Simulation summary

tetragonal Ba₂SH₂ [I4/mmm] | DFT (r2SCAN) | cell volume per atom: 23 A^3/atom
tetragonal Ag₂CdZrS₄ [I-42m], -1.5% biaxial strain in the (100) plane, other dimensions held | PET-MAD-S 1.6 (machine-learned potential) (remark: without LO-TO splitting) | highest optical phonon frequency at Γ: 372 cm⁻¹
orthorhombic InSe (indium monoselenide) [Pnnm] | PET-OMat-S (machine-learned potential) | cell volume per atom: 29 A^3/atom
orthorhombic ScYPtGa [Amm2] | DFT-PBEsol | frequency of the lowest Γ-point optical mode (negative values denote imaginary frequencies): 94.45 cm⁻¹ | electron-phonon coupling constant λ: 0.741 | conduction-electron mean free path at 300 K: 2.115 nm
triclinic ZnIn₂S₂Se₂ [P1] | hybrid DFT (HSE06) | E_form: -0.7 eV per atom
rhombohedral LaNiCuGa [R3m], +3% uniaxial strain along [1-100], other dimensions held | DFT (r2SCAN) (remark: without LO-TO splitting) | highest optical phonon frequency at Γ: 220 cm⁻¹
wurtzite gallium nitride [P6₃mc], +1.2% uniaxial strain along [11-20] | PET-OMat-S (machine-learned potential) | strain energy per atom: 1.635 meV/atom | σ (uniaxial, tension positive): 3.591 GPa
orthorhombic Ti₄CN₃ [Cmmm] | hybrid DFT (HSE06) | cell volume per atom: 9 A^3/atom
monoclinic ScVO₄ (scandium vanadate) [C2/m] | DFT-PBEsol (remark: without LO-TO splitting) | highest optical phonon frequency at Γ: 907 cm⁻¹; vs experiment: ScVO4 (I41/a): highest zone-centre phonon = 826.1 cm⁻¹ (powder, Raman)
trigonal Cd₃ZnS₂Te₂ [P3m1] | DFT (r2SCAN) | E_form: -0.7 eV per atom
Ag2Au [I4/mmm] | HSEsol+SOC | near-Fermi-level density of states (DOS, window half-width ≈ 0.2 eV): 0.195 states/eV per atom | mean Fermi speed: 14.31 10⁵ m/s
monoclinic Ag₃Mg₂BiO₆ [C2/m] | DFT (r2SCAN) | mass density: 6.923 g/cc | mean nearest-neighbour (NN) spacing: 2.088 Å | a-axis length: 5.468 Å | b-axis length: 9.468 Å | unit-cell edge length c: 6.533 Å | β angle of the conventional unit cell: 106.2 °
In6P2As3Sb [P-4m2] | GFN1-xTB (tight binding) | cell volume per atom: 28 A^3/atom
orthorhombic TiSe₂ (titanium diselenide) [Pbcn], -2.4% biaxial strain in the (001) plane | PET-OMAD-S (machine-learned potential) (remark: without LO-TO splitting) | highest optical phonon frequency at Γ: 314 cm⁻¹
tetragonal BaIr₂BP [I4mm] | DFT-PBEsol | near-Fermi-level density of states (DOS, window half-width ≈ 0.2 eV): 0.242 states/eV per atom | modulus of rigidity (Hill average): 67.65 GPa | Young's modulus E in the Hill approximation: 168.2 GPa | C11: 270.6 GPa | C12: 114.2 GPa | C13: 47.46 GPa
Lu2Si2S7 [C2/m] | DFT-PBEsol | E_form: -1.2 eV per atom